First-principles data

r2SCAN meta-GGA run on V2CoNi3 (P4/mmm) finished: v_t (polycrystal) = 3.047 km/s, Debye temperature from elastic wave velocities = 453.9 K
r2SCAN meta-GGA run on Sr4Bi2S (I4/mmm) finished: v_t (polycrystal) = 2.028 km/s, Debye temperature from elastic wave velocities = 199.3 K
GGA-PBEsol run on Fe3PtNi12 (P4/mmm, no. 123) finished: v_t (polycrystal) = 3.229 km/s, Debye temperature from elastic wave velocities = 484.6 K
GGA-PBEsol run on YScGe2O7 (C2, no. 5) finished: v_t (polycrystal) = 3.012 km/s, Debye temperature from elastic wave velocities = 428.7 K
GGA-PBEsol run on GaN (P42/mnm, no. 136) finished: v_t (polycrystal) = 3.889 km/s, Debye temperature from elastic wave velocities = 565.5 K; vs observed: GaN (P63mc): transverse speed of sound = 4.44 km/s (from the single-crystal elastic constants), Debye temperature = 653 K (single crystal, from elastic constants, average of measured single-crystal elastic constants)
GGA-PBEsol run on Co2Cu3 (R-3m) finished: v_t (polycrystal) = 2.898 km/s, Debye temperature from elastic wave velocities = 435.2 K
GGA-PBEsol run on Au2SnS2Se (Cmc21, no. 36) finished: v_t (polycrystal) = 0.985 km/s, Debye temperature from elastic wave velocities = 111.1 K
r2SCAN meta-GGA run on MnCo4Pd4 (I4/mmm, no. 139), at the lattice parameters of MnCo4Ni4 finished: v_t (polycrystal) = 3.264 km/s, Debye temperature from elastic wave velocities = 492.6 K
r2SCAN meta-GGA run on MnAl6Sn2 (P-62m, no. 189) finished: v_t (polycrystal) = 2.625 km/s, Debye temperature from elastic wave velocities = 330.7 K
r2SCAN meta-GGA run on InAl4N4As (I-4) finished: v_t (polycrystal) = 4.398 km/s, Debye temperature from elastic wave velocities = 615.6 K
r2SCAN meta-GGA run on InAl3SbAs3 (P3m1, no. 156) finished: v_t (polycrystal) = 2.853 km/s, Debye temperature from elastic wave velocities = 319.8 K
PET-OMat-S (machine-learned potential) run on CuTaVO6 (P-1, no. 2), P-1 ordered phase, 67% dissimilar pairs (remark: not the ground state) finished: v_t (polycrystal) = 2.876 km/s, Debye temperature from elastic wave velocities = 415.5 K
r2SCAN meta-GGA run on Pt2CoAl4 (P4/mmm, no. 123) finished: v_t (polycrystal) = 2.846 km/s, Debye temperature from elastic wave velocities = 385.3 K
PET-MAD-S 1.6 (machine-learned potential) run on MgCdB4 (Fmmm, no. 69) finished: v_t (polycrystal) = 4.170 km/s, Debye temperature from elastic wave velocities = 635.8 K
GGA-PBEsol run on TiMoCo8Al2 (P3m1) finished: v_t (polycrystal) = 3.323 km/s, Debye temperature from elastic wave velocities = 490.6 K
r2SCAN meta-GGA run on CrFe2Ni5 (I4/mmm, no. 139) (remark: doubtful: it relaxed to a cell whose proportions differ from the given one's by over 8%) finished: v_t (polycrystal) = 3.129 km/s, Debye temperature from elastic wave velocities = 462.1 K
SevenNet-0 (machine-learned potential) run on Cd2HgZnS4 (P1) finished: v_t (polycrystal) = 1.804 km/s, Debye temperature from elastic wave velocities = 207.1 K
GGA-PBEsol run on Cs2FeF5 (P4/mmm) finished: v_t (polycrystal) = 1.797 km/s, Debye temperature from elastic wave velocities = 214.6 K
GGA-PBEsol run on MgY2Ni9 (R3m, no. 160) finished: v_t (polycrystal) = 2.971 km/s, Debye temperature from elastic wave velocities = 417.0 K
GGA-PBEsol run on MnIr4Ge6 (I-42m, no. 121) (remark: not the ground state) finished: v_t (polycrystal) = 2.510 km/s, Debye temperature from elastic wave velocities = 325.1 K
GGA-PBEsol run on Ag2MnGeSe4 (I-42m, no. 121) finished: v_t (polycrystal) = 1.584 km/s, Debye temperature from elastic wave velocities = 183.4 K
r2SCAN meta-GGA run on Mn3Co2PtNi2 (Fmm2, no. 42) (remark: doubtful: it relaxed to a cell whose proportions differ from the given one's by over 8%) finished: v_t (polycrystal) = 2.736 km/s, Debye temperature from elastic wave velocities = 390.7 K
r2SCAN meta-GGA run on CoFe (P-3m1, no. 164) finished: v_t (polycrystal) = 3.753 km/s, Debye temperature from elastic wave velocities = 551.7 K
r2SCAN meta-GGA run on YMnC (P42/mmc, no. 131) (remark: not the ground state) finished: v_t (polycrystal) = 3.693 km/s, Debye temperature from elastic wave velocities = 478.1 K
r2SCAN meta-GGA run on In4AlP4Sb (Imm2, no. 44) finished: v_t (polycrystal) = 2.674 km/s, Debye temperature from elastic wave velocities = 298.9 K
GGA-PBEsol run on Ba3SnS4 (Pmm2, no. 25) finished: v_t (polycrystal) = 2.066 km/s, Debye temperature from elastic wave velocities = 220.9 K
GGA-PBEsol run on Ta5Fe (P4/mmm, no. 123) finished: v_t (polycrystal) = 2.065 km/s, Debye temperature from elastic wave velocities = 272.3 K
GGA-PBEsol run on Fe5Pt4Co (P4/mmm, no. 123) finished: v_t (polycrystal) = 2.690 km/s, Debye temperature from elastic wave velocities = 381.1 K
GGA-PBEsol run on hexagonal Mn3Sn (P63/mmc) finished: v_t (polycrystal) = 2.958 km/s, Debye temperature from elastic wave velocities = 416.0 K
PET-OMat-S (machine-learned potential) run on SrMgZnSi2 (I-4, no. 82) finished: v_t (polycrystal) = 3.151 km/s, Debye temperature from elastic wave velocities = 375.9 K
GGA-PBEsol run on Zn2Si2P3Sb (C2, no. 5) finished: v_t (polycrystal) = 3.418 km/s, Debye temperature from elastic wave velocities = 412.6 K
GGA-PBEsol run on CoNi5 (P4/mmm, no. 123) finished: v_t (polycrystal) = 3.509 km/s, Debye temperature from elastic wave velocities = 534.2 K